Calculated properties

We ran HSE06 hybrid DFT on rock salt NZr and found that its computed band gap is 0.00 eV. Measurements on NZr (Fm-3m) find a band gap of 0 eV (a metal, no gap).
We ran r2SCAN+rVV10 on a 2D sheet of HfSeTa (space group P4/nmm) (layer count 1) (remark: doubtful: it includes the strain energy of another functional's geometry) and found that its formation energy is -0.81 eV per atom.
When the (001) surface of ZrTiN2 (space group I41/amd) (8.8 Å film) is calculated with r2SCAN meta-GGA, the density of states within about 0.2 eV of the Fermi level is 0.498 states/eV per atom.
We ran PET-OMat-S (machine-learned potential) on a neutral native Ir interstitial (Irᵢ) in IrY₈Zn₂ (space group P1̄) (33 atoms per supercell, pure elements as reference) and found that its formation energy is -1.42 eV.
When a neutral Sc-on-Mn antisite (Sc_Mn) in GeMnSc (space group P31m) (27-atom simulation cell) is calculated with r2SCAN meta-GGA, the density of states within about 0.4 eV of the Fermi level is 0.616 states/eV per atom, the spin polarisation near the Fermi level is -40.23 %, the net spin moment of the cell is 26.9 μB and the largest spin moment on one atom is 3.772 μB.
We ran DFT (PBEsol) on HgGa4Sb4Te (space group R3m) and found that its volume is 29.6 Å³ per atom.
When LaScNi2Sn2 (space group P-3m1) is calculated with optB88-vdW, the elastic constant C33 is 118.9 GPa, the elastic constant C44 is 45.64 GPa and the Poisson's ratio (Hill average) is 0.294.
We ran PET-OMat-S (machine-learned potential) on Al₆La₂PtSi₄ (space group R3̄m) and found that its formation energy is -0.54 eV per atom.
We ran vdW-DF2 on Bi-site Sn (Sn_Bi) (site 2 of 2) in Ag₂Bi₂O₂SSe (space group P4mm) (site fraction 1/8) (remark: doubtful: it includes the strain energy of another functional's geometry) and found that its substitution energy is 0.31 eV.
We ran r2SCAN meta-GGA on Sb₄Sc₅Te (space group I4/m) and found that its volume is 25.5 Å³ per atom.
When C-site B (B_C) in CGe₆Si₃ (space group I4̄m2) (site fraction 1/5) is calculated with DFT (PBEsol), the substitution energy is -1.49 eV.
We ran DFT (PBEsol) on the (110) facet of Co₂Ni₃ (space group I4/mmm) (3.4 Å slab) and found that its work function is 4.96 eV.
We ran r2SCAN+SOC on Hf substituting for Ti in TiNb5 (space group C2/m) (1 in 4) and found that its density of states within about 0.4 eV of the Fermi level is 1.386 states/eV per atom.
When the (010) facet of Al₂Cs₂P₂S (space group C2/m) (4.0 Å slab) is calculated with TASK (remark: doubtful), the computed smallest direct gap is 3.144 eV.
We ran MEAM (force field) on Mn₃Ni (space group P6₃/mmc) and found that its lowest optical phonon at the zone centre (negative if imaginary) is 116.9 cm⁻¹.
We ran PBEsol+DMFT on a sheet of PdSnSe4 (space group P2/m) (1 layer) and found that its largest lasting moment of a d shell in the paramagnet is 0.000 μB and its largest instantaneous moment of a d shell is 0.962 μB.